Calculated properties

Formula & Space group & System & experiment & Theory & Remark & Result \\
\hline
Rh3Ni2CuAl6 & C2/m & Ru incorporated on the Rh sublattice (site 1 of 2), 1 out of 9 & - & r²SCAN & - & substitutional energy 0.47 eV \\
In2GaP2As (10-10) & P-3m1 & thickness t = 9.9 Å & - & mTASK & - & work function 3.93 eV \\
Zr5Ru4Cu (110) & P4/mmm & thickness t = 4.6 Å & - & r²SCAN & - & nearest-neighbor distance averaged over all atoms 2.609 Å; height difference between the highest and lowest nuclei in the film 2.324 Å; shortest interatomic distance 2.562 Å \\
D019 Fe3Ga & P63/mmc & Hg substituting for Ga, 1 in 6 & - & optPBE-vdW & - & density of states N(E) averaged over approximately EF ± 0.4 eV 0.883 states/eV per atom; DOS spin polarization near EF -6.00 %; cell spin magnetic moment 38.65 μB; largest local magnetic moment (spin contribution) 2.189 μB \\
Cu2CdSiS2Te2 & C2 & Br substituting for Te, 1 in 8 & - & PET-OMAD-S+D3(BJ) (machine-learned potential) & - & substitutional energy -0.05 eV \\
InGa4P4Sb (100) & Imm2 & thickness t = 7.9 Å & - & WC & - & electron affinity 3.90 eV \\
SbAsO3 & - & sheet & - & GGA-PBEsol & - & electron affinity 2.07 eV \\
LuAg4 & I4/m & - & a = 6.67, c = 4.158 Å (diffraction) & r²SCAN & - & a 6.696 Å; c lattice constant 4.151 Å; calculated density 10.82 g/cm3; nearest-neighbor distance averaged over all atoms 2.941 Å; shortest interatomic distance 2.932 Å \\
CoAl5 & P-3m1 & - & - & r²SCAN & - & magnetic moment 0.13 μB/atom \\
Mg2HgZn2Se5 (100) & I-4m2 & thickness t = 8.3 Å & - & HSEsol & - & electron affinity 3.92 eV \\
Zr4NbPd3 (110) & P4/mmm & thickness t = 12.0 Å & - & HSE06 & - & density of states N(E) averaged over approximately EF ± 0.2 eV 0.870 states/eV per atom \\
MgIn2 (010) & Cm & thickness t = 5.0 Å & - & GGA-PBEsol & doubtful & density of states N(E) averaged over approximately EF ± 0.2 eV 0.346 states/eV per atom \\
CaAg2SnS4 & I-42m & neutral Ca self-interstitial, 32-atom host supercell & - & HSE06 & - & computed largest Eg near the Fermi energy 1.687 eV; computed gap between the highest occupied and lowest unoccupied levels 1.687 eV \\
Sc5PtPd2 & Fmmm & neutral Pd on the Pt site, 32-atom host supercell & - & r²SCAN & - & mean outward displacement of first-shell atoms from the defect site 0.036 Å; maximum host-atom displacement Δr_max 0.041 Å \\
Sc5In3N8 & P4mm & - & - & r²SCAN & - & computed largest Eg near the Fermi energy 0.580 eV; computed gap between the highest occupied and lowest unoccupied levels 0.580 eV \\
Sc3Se (001) & Cmcm & thickness t = 12.7 Å & - & HSE06 & doubtful: it includes the strain energy of another functional's geometry & surface energy γ 1.48 J m-2 \\